At the PBEsol0 level, Ce1 O3 Sr1 (P3m1, no. 156) ((0001) in-plane biaxial strain of -3%, no out-of-plane cell relaxation) shows a calculated direct band gap of 4.542 eV.
According to r2SCAN, Cl1 O3 Rb1 (R3m, no. 160) has a calculated direct band gap of 5.665 eV.
At the r2SCAN+rVV10 level, ordered Zn0.5Hg0.5I2 (P-4m2, no. 115) shows a calculated direct band gap of 1.980 eV.
According to PBE, HfGeSi2O8 (P3m1) has a calculated direct band gap of 3.716 eV.
At the HSE06@PBE level, alpha-TeO2 (P41212, no. 92) (uniaxial strain ∥ [110]: -3.6%) shows a calculated direct band gap of 4.087 eV. In experiments on unstrained TeO2 (alpha-TeO2 (paratellurite), P41212), the smallest direct gap is 3.79 eV (powder, diffuse reflectance spectroscopy).
According to PBEsol, TiZrGe2O8 (I-4m2) (on the lattice of HfZrGe2O8) has a calculated direct band gap of 2.787 eV.
According to GW (G₀W₀@PBE), zincblende InP (F-43m, no. 216) has a calculated direct band gap of 0.900 eV. As measured, it has a band gap of 1.35 eV (cubic (-43m)).
According to GW (G₀W₀@PBE), rocksalt MgS (at 10 GPa) has a calculated direct band gap of 5.993 eV.
According to PBE0@PBE, Hf2 O6 Pb1 Sr1 (Pmm2, no. 25) has a calculated direct band gap of 5.620 eV.
At the PBE level, O4 Si1 Zr1 (P21/c, no. 14) shows a calculated direct band gap of 2.788 eV.
According to HSE03, Se1 Zn1 (P4/nmm, no. 129) has a calculated direct band gap of 2.516 eV. As measured, Se1 Zn1 (cubic, F-43m) has a band gap of 2.8 eV.
At the PBEsol level, a sheet of HfSSe (-1% biaxial strain in its plane) shows a calculated direct band gap of 1.502 eV.